Computed values

According to HSE, Co2HfGa in P4/mmm (-3% biaxial strain in the (001) plane) has a volume of 12.9 Å³ per atom.
At the MACE-MPA-0 (machine-learned potential) level, Zr3SiSe in Cmcm (under biaxial strain of +1.6% in the (001) plane) shows a volume of 20.8 Å³ per atom.
At the GGA-PBEsol level, Ta2Li in P21/m (at 5 GPa) shows a volume of 16.4 Å³ per atom.
At the r2SCAN+D3(BJ)+SOC level, intermetallic Mg2RuGa3 in R-3m (under biaxial strain of -1% in the (0001) plane) shows a volume of 15.9 Å³ per atom.
At the DFT-LDA level, Ca2YSe3 in C2/m shows a volume of 23.5 Å³ per atom.
According to rMS-RPBEl, NbTiFe in Imma (remark: doubtful: it relaxed to a cell whose proportions differ from the given one's by over 8%) has a volume of 15.0 Å³ per atom.
According to HSE06+D3, IrSF in R3m has a volume of 16.0 Å³ per atom.
According to MACE-MPA-0 (machine-learned potential), hexagonal ZrO in P-62m has a volume of 13.1 Å³ per atom. Measurements on ZrO (Fm-3m) find a volume of 12.33 Å³/atom (diffraction).